At the r2SCAN+rVV10 level, Cs2PbBrF6 [C2/m] shows a calculated minimum direct band gap of 2.48 eV.

According to HSE06, YHfF7 [P2_1] has a calculated minimum direct band gap of 9.19 eV.

At the r2SCAN+U level, KNiFeF6 [Pmmm] shows a calculated minimum direct band gap of 2.87 eV.

According to HSE06, LaPtAsO6 [P312] has a calculated minimum direct band gap of 4.28 eV.

At the HSE06 level, LiScGeO4 [Pnma] shows a calculated minimum direct band gap of 5.96 eV.

According to HSE06, PbICl [F-43m] has a calculated minimum direct band gap of 3.60 eV.

At the HSE06 level, Cs2AgNbSe4 [Fddd] shows a calculated minimum direct band gap of 2.49 eV.

At the HSE06 level, Na2BeO2 [Ibam] shows a calculated minimum direct band gap of 5.74 eV.

According to r2SCAN+D4, NH4IO3 [R3] has a calculated minimum direct band gap of 3.16 eV.

According to r²SCAN, BaPdF6 [R-3] has a calculated minimum direct band gap of 2.67 eV.

According to HSE06, RbSrBr3 [Pnma] has a calculated minimum direct band gap of 5.82 eV.

At the HSE06 level, Pb2OF2 [P-3m1] shows a calculated minimum direct band gap of 2.50 eV.

At the HSE06 level, Cs2NbHO3 [Cm] shows a calculated minimum direct band gap of 4.35 eV.

According to r²SCAN, LiAuF4 [C2/m] has a calculated minimum direct band gap of 2.57 eV.

According to HSE06, AgBiF4 [P4/mmm] has a calculated minimum direct band gap of 3.91 eV.

At the HSE06 level, wolframite-type MgMoO4 shows a calculated minimum direct band gap of 3.95 eV. When MgMoO4 (C2/m) is measured, the band gap is 4.97 eV (single crystal, optical absorption edge).

At the r2SCAN+rVV10 level, FrLaS2 [P63/mmc] shows a calculated minimum direct band gap of 3.02 eV.

At the HSE06 level, Sr2LaCl7 [P21/m] shows a calculated minimum direct band gap of 6.11 eV.

According to HSE06, Cs2SrCaCl6 [Fm-3m] has a calculated minimum direct band gap of 6.61 eV.

According to r²SCAN, Y4Cu3AuO12 [Pm] has a calculated minimum direct band gap of 1.27 eV.

According to r2SCANh, K2CuTaSe4 [Fddd] has a calculated minimum direct band gap of 2.63 eV and a calculated density of 4.48 g/cc.

At the PBE0 level, K2Mg(CO3)2 [Cm] shows a calculated minimum direct band gap of 6.79 eV and a calculated density of 2.50 g/cc. In the lab, K2Mg(CO3)2 (amorphous) shows a density of 2.39 g/cm³ (glass).

At the HSE06 level, TiSn2O4 [P2_1/c] shows a calculated minimum direct band gap of 2.51 eV. Measurements on TiSn2O4 (P42/mbc) find an optical gap of 1.5 eV (roughly, the onset of the photovoltage, at an unstated temperature, by surface photovoltage spectroscopy, on a powder).

At the HSE06 level, Cs2SnBi2 [P4_2/mcm] shows a calculated minimum direct band gap of 0.70 eV, a calculated density of 5.21 g/cc and a formation energy with respect to competing phases of 45 meV/atom.